DFT results

Formula  Symmetry  System  experimental value  Method  Remark  Result
tetragonal Zr₂Al  I4/mcm  -  a = 6.854, c = 5.501 Å (powder, X-ray diffraction)  DFT (r2SCAN)  -  unit-cell parameter a 6.831 Å; c 5.409 Å
rocksalt-structured GaN with 8.33% of its cation sites taken by Mg and 8.33% by Si  -  cell and ions relaxed to zero stress, single Ga₄₀Mg₄Si₄N₄₈ SQS cell  -  DFT (r2SCAN)  not checked against measurements  a lattice parameter 4.202 Å
polar orthorhombic (Pca21) Hf₀.₅Zr₀.₅O₂ with N on 3.12% of the anion sites and compensating vacancies on 1.56% of the O sites  -  (001) layer biaxially strained by 0%, one Hf₁₆Zr₁₆O₆₁N₂ quasirandom cell, no configurational averaging  -  DFT (PBEsol)  not checked against measurements  a lattice parameter 5.238 Å; lattice constant b 5.036 Å; lattice parameter c 5.074 Å
cubic Ta₃Sn  Pm3̄n  -  a = 5.277 Å (A15, low state of order)  DFT (r2SCAN)  -  unit-cell parameter a 5.293 Å
polar orthorhombic (Pca21) Hf₀.₅Zr₀.₅O₂ with Sc on 12.5% of the cation sites and compensating vacancies on 3.12% of the O sites  -  cell and ions relaxed to zero stress, single Hf₁₄Zr₁₄Sc₄O₆₂ SQS cell  -  DFT-LDA  not checked against measurements  a lattice parameter 5.142 Å; lattice constant b 5.006 Å; lattice parameter c 5.033 Å
tetragonal Hf₂Ni₂Sn  P4/mbm  -  -  DFT (r2SCAN)  -  unit-cell parameter a 7.024 Å; c 3.377 Å
zinc-blende-type Al₀.₇₅Sc₀.₂₅N alloyed with Si, with cation-site fractions of 12.5% Si and 4.17% compensating vacancies  -  cell and ions relaxed to zero stress, single Al₂₈Sc₁₂Si₆N₄₈ SQS cell  -  DFT-LDA  not checked against measurements  a lattice parameter 4.438 Å
rutile TiO₂ with 2 Ti replaced by Sc and 1 oxygen vacancy in a supercell of 8 formula units  -  lowest arrangement found, (110) film clamped to the lattice of RuO2, space group Imm2, the ideal rutile cell's axes a ≤ b  -  r2SCAN+rVV10  not checked against measurements; for one orientation of the dopants  unit cell parameter a 4.567 Å; lattice parameter b 4.567 Å; c 3.108 Å; cell volume divided by the number of formula units 32.24 Å^3; greatest deviation of any interaxial angle from 90° 5.8 degrees
zincblende GaN with 4.17% B cation substitution  -  cell and ions relaxed to zero stress, single Ga₄₆B₂N₄₈ SQS cell  -  DFT-LDA  not checked against measurements  a lattice parameter 4.420 Å
rocksalt-structured GaN with 33.3% of its cation sites taken by Zn and 16.7% by Ta  -  cell and ions relaxed to zero stress, single Ga₂₄Zn₁₆Ta₈N₄₈ SQS cell  -  DFT (r2SCAN)  not checked against measurements  a lattice parameter 4.316 Å
polar orthorhombic (Pca21) Hf₀.₅Zr₀.₅O₂ with Be on 3.12% of the cation sites and compensating vacancies on 1.56% of the O sites  -  (001) layer biaxially strained by +2%, one Zr₁₆Hf₁₅BeO₆₃ quasirandom cell, no configurational averaging  -  DFT (PBEsol)  not checked against measurements  a lattice parameter 5.342 Å; lattice constant b 5.133 Å; lattice parameter c 5.014 Å
SrZrO₃ in its perovskite form  -  (111) layer biaxially strained by -2%, P21/c space group, pseudocubic axes a, b, c sorted from shortest to longest  -  DFT (PBEsol)  not checked against measurements  unit cell parameter a 4.045 Å; lattice parameter b 4.067 Å; c 4.067 Å; cell volume divided by the number of formula units 66.83 Å^3; average cation–anion–cation bond angle between linked octahedra 154.1 degrees; greatest deviation of any interaxial angle from 90° 1.6 degrees
CsCl-type YCu  -  -  a = 3.477 Å (300 K)  DFT (r2SCAN)  -  unit-cell parameter a 3.463 Å
anatase cell of 16 TiO₂ units with 1 of its titanium atoms replaced by silicon  -  equilibrium P4̄m2 lattice, parent anatase cell axes ordered so that a ≤ b  -  r2SCAN+rVV10  not checked against measurements  unit cell parameter a 3.754 Å; lattice parameter b 3.754 Å; c 9.486 Å; cell volume divided by the number of formula units 33.43 Å^3
P-doped wurtzite Al₀.₆₇Sc₀.₃₃N (8.33% anion substitution)  -  cell and ions relaxed to zero stress, single Al₃₂Sc₁₆P₄N₄₄ SQS cell  -  DFT (r2SCAN)  not checked against measurements  a lattice parameter 3.321 Å; lattice parameter c 5.105 Å
layered hexagonal GaN co-doped with 16.7 cat% Mg and 16.7 cat% Zr, held flat  -  cell and ions relaxed to zero stress, single Ga₃₂Mg₈Zr₈N₄₈ SQS cell  -  DFT (r2SCAN)  not checked against measurements  a lattice parameter 3.434 Å; lattice parameter c 4.627 Å
GaN (wurtzite), Be content 25% and Sn content 25% of cation sites  -  cell and ions relaxed to zero stress, single Ga₂₄Be₁₂Sn₁₂N₄₈ SQS cell  -  DFT (PBEsol)  not checked against measurements  a lattice parameter 3.177 Å; lattice parameter c 5.145 Å
wurtzite Al0.67Sc0.33N with Si on 12.5% of the cation sites and compensating vacancies on 4.17% of the cation sites  -  stress-free, one quasi-random Al24Sc16Si6N48 cell  -  DFT-LDA  not checked against measurements  a lattice parameter 3.224 Å; lattice parameter c 4.924 Å
wz-Al₀.₈₃Sc₀.₁₇N with a cation-site La concentration of 4.17%  -  cell and ions relaxed to zero stress, single Al₃₈Sc₈La₂N₄₈ SQS cell  -  DFT-LDA  not checked against measurements  a lattice parameter 3.194 Å; lattice parameter c 5.020 Å
cubic ZrB₁₂ (zirconium dodecaboride)  Fm3̄m  -  a = 7.407 Å (cubic UB12 type, single crystal, X-ray diffraction)  DFT (r2SCAN)  -  unit-cell parameter a 7.392 Å
Ruddlesden-Popper-type Ba₂HfO₄  -  unstressed I4/mmm phase, ideal Ruddlesden-Popper setting with a ≤ b  -  DFT (PBEsol)  -  unit cell parameter a 4.149 Å; lattice parameter b 4.149 Å; c 13.337 Å; cell volume divided by the number of formula units 114.80 Å^3
layered hexagonal AlN co-doped with 25 cat% Mg and 25 cat% Hf, held flat  -  cell and ions relaxed to zero stress, single Al₂₄Mg₁₂Hf₁₂N₄₈ SQS cell  -  DFT-LDA  not checked against measurements  a lattice parameter 3.462 Å; lattice parameter c 4.279 Å
polar orthorhombic (Pca2_1) HfO₂, Gd on 12.5% of cation sites, Ti on 6.25% of cation sites, compensating O vacancies on 3.12% of O sites  -  cell and ions relaxed to zero stress, single Hf₂₆Gd₄Ti₂O₆₂ SQS cell  -  DFT-LDA  not checked against measurements; the polar phase is strongly distorted  a lattice parameter 5.158 Å; lattice constant b 5.036 Å; lattice parameter c 5.041 Å
zinc blende ZnO with Be on 50% of the cation sites  -  stress-free, one quasi-random Zn24Be24O48 cell  -  r2SCAN+rVV10  not checked against measurements  a lattice parameter 4.160 Å